{"compound": "C8H20AuF6N4P", "space_group": "C2/m, #12", "system": "external pressure of 4 GPa", "method": "SevenNet-l3i5+D3(BJ) (machine-learned potential)", "atomic volume [A^3/atom]": 8, "measured": "C8H20AuF6N4P (C2/m) at ambient pressure: volume 9.40 Å³/atom (90 K, diffraction)"}
{"compound": "Sc2Mn3Fe", "space_group": "P63/mmc, #194", "method": "GGA-PBEsol", "atomic volume [A^3/atom]": 13}
{"compound": "MgTiRh4Zn2", "space_group": "P4/mmm, #123", "method": "GGA-PBEsol", "remark": "without LO-TO splitting", "highest optical phonon frequency at Γ [1/cm]": 329}
{"compound": "CuPb4S2Te3", "space_group": "I4mm", "method": "GGA-PBEsol", "formation energy from the elements [eV/atom]": -0.2}
{"compound": "Sn4SiC3", "space_group": "P-6m2, #187", "method": "vdW-DF3-opt1", "remark": "doubtful", "density of states N(E) averaged over approximately EF ± 0.2 eV [states/eV per atom]": 0.350}
{"compound": "MgCdSe2", "space_group": "P4/mmm, #123", "method": "r²SCAN", "single-crystal elastic constant C44 [GPa]": 37.87, "Poisson's ratio (Voigt–Reuss–Hill average)": 0.263, "isotropic aggregate VP [km/s]": 4.642, "vt (polycrystal) [km/s]": 2.632, "Debye temperature (elastic) [K]": 311.3}
{"compound": "Cs3H2F", "space_group": "Cmmm, #65", "method": "rSCAN", "direction-averaged hole mass mh (harmonic mean) [m₀]": 0.683}
{"compound": "GaLuO3", "space_group": "Cmcm, #63", "method": "AM05", "remark": "doubtful: it includes the strain energy of another functional's geometry", "formation energy from the elements [eV/atom]": -2.8}
{"compound": "InGaSSe", "space_group": "R3m", "system": "-1.6% biaxial strain in the (0001) plane", "method": "evGW@r2SCAN", "calculated smallest direct gap [eV]": 2.268}
{"compound": "CoNiAgCu", "space_group": "Pmm2, #25", "system": "-0.5% [001] uniaxial strain", "method": "GGA-PBEsol", "longest Cu–neighbour distance in the first coordination sphere [angstrom]": 2.593, "average lateral strain [%]": 0.178}
{"compound": "Pd6HfGe4", "space_group": "P-6m2, #187", "system": "in the Ni6HfGe4 lattice", "method": "GGA-PBEsol", "bulk elastic modulus [GPa]": 418}
{"compound": "Ga3Al5N7P", "space_group": "P3m1, #156", "method": "HSE", "remark": "doubtful: it includes the strain energy of another functional's geometry", "formation energy from the elements [eV/atom]": -1.0}
{"compound": "Hf2VIn", "space_group": "P4/mmm, #123", "system": "(001) in-plane biaxial strain of +1%, no out-of-plane cell relaxation", "method": "MACE-MPA-0 (machine-learned potential)", "E_strain [meV per atom]": 3.026, "average in-plane stress (σxx + σyy)/2 (tensile > 0) [GPa]": 2.388}
{"compound": "MnAgCuAl", "space_group": "F-43m, #216", "system": "(001) in-plane biaxial strain of +2%, no out-of-plane cell relaxation", "method": "MACE-MPA-0 (machine-learned potential)", "E_strain [meV per atom]": 7.909, "average in-plane stress (σxx + σyy)/2 (tensile > 0) [GPa]": 4.075}
{"compound": "Rb2UBr6", "space_group": "Fm-3m, #225", "system": "biaxial ε∥ = +3%, (001) plane", "method": "GGA-PBEsol", "remark": "doubtful", "density of states N(E) averaged over approximately EF ± 0.2 eV [states/eV per atom]": 1.101, "spin polarization P close to the Fermi level [%]": 100}
{"compound": "Pb2Cd4Se3Te3", "space_group": "Cm, #8", "system": "external pressure of 4.5 GPa", "method": "PBEsol+D3(BJ)", "direction-averaged hole mass mh (harmonic mean) [m₀]": 0.604}
{"compound": "MgScIr4", "space_group": "F-43m, #216", "method": "r²SCAN", "atomic volume [A^3/atom]": 16}
{"compound": "CrPTe3", "space_group": "C2/m", "system": "-2% biaxial strain in the (001) plane", "method": "rev-vdW-DF2", "atomic volume [A^3/atom]": 26}
{"compound": "Mn3PtPdNi7", "space_group": "Pmmm, #47", "system": "external pressure of 1.5 GPa", "method": "GGA-PBEsol", "longest Pd–neighbour distance in the first coordination sphere [angstrom]": 2.643, "volume change [%]": -0.659}
{"compound": "L-cysteine form I (C3H7NO2S)", "method": "DFT-LDA", "remark": "doubtful: it includes the strain energy of another functional's geometry", "formation energy from the elements [eV/atom]": -0.6, "measured": "formation enthalpy -534 kJ/mol, or -0.395 eV per atom"}
{"compound": "W3Co2Al3", "space_group": "P-62m, #189", "system": "biaxial ε∥ = -2.4%, (11-20) plane", "method": "HISS", "atomic volume [A^3/atom]": 14}
{"compound": "Zn2SeO", "space_group": "P-4m2, #115", "method": "LAK", "remark": "doubtful", "direction-averaged hole mass mh (harmonic mean) [m₀]": 0.723}
{"compound": "orthorhombic iron diselenide", "method": "r²SCAN", "cell length a [angstrom]": 4.782, "lattice parameter b [angstrom]": 5.759, "c [angstrom]": 3.583, "crystal density [g/cm³]": 7.197, "average nearest-neighbor distance [angstrom]": 2.361, "measured": "a = 4.783, b = 5.777, c = 3.579 Å (50 K, diffraction, on the paper's own axes), density 7.134 g/cm³ (ferroselite, 298 K, X-ray cell volume)"}
{"compound": "TaMo3Se6Te2", "space_group": "P3m1, #156", "method": "DFT-LDA", "density of states N(E) averaged over approximately EF ± 0.4 eV [states/eV per atom]": 0.280, "maximum site-projected spin moment [μ_B]": 0.000}
{"compound": "Si3Ge7", "space_group": "I-4m2, #119", "method": "GGA-PBEsol", "remark": "doubtful: the gap is so narrow that the bands may be inverted", "direction-averaged hole mass mh (harmonic mean) [m₀]": 0.110}
{"compound": "Hf2IrRhPd2Ga2", "space_group": "P-4m2, #115", "method": "GGA-PBEsol", "formation energy from the elements [eV/atom]": -0.8}
{"compound": "BaSe2S", "space_group": "P-421m", "method": "r2SCAN+D4", "remark": "doubtful: it includes the strain energy of another functional's geometry", "formation energy from the elements [eV/atom]": -1.2}
{"compound": "MgCd2Sn2O5", "space_group": "Cm, #8", "method": "AM05", "calculated smallest direct gap [eV]": 1.315}
{"compound": "Y3Pd2Cd4", "space_group": "C2/m, #12", "method": "PET-OMAD-S (machine-learned potential)", "atomic volume [A^3/atom]": 22}
{"compound": "Sb4N6S", "space_group": "Pnnm, #58", "method": "HSE", "Debye temperature (elastic) [K]": 263.3}
{"compound": "BaPb5", "space_group": "P6/mmm, #191", "system": "in the BaSn5 lattice", "method": "r²SCAN", "remark": "doubtful", "density of states N(E) averaged over approximately EF ± 0.2 eV [states/eV per atom]": 0.416}
{"compound": "Sn2PbCdSe4", "space_group": "Cmmm", "method": "r²SCAN", "shear modulus (VRH average) [GPa]": 25.69, "VRH Young's modulus [GPa]": 66.90, "Poisson's ratio (Voigt–Reuss–Hill average)": 0.302, "isotropic aggregate VP [km/s]": 3.650, "vt (polycrystal) [km/s]": 1.945, "Debye temperature (elastic) [K]": 216.5}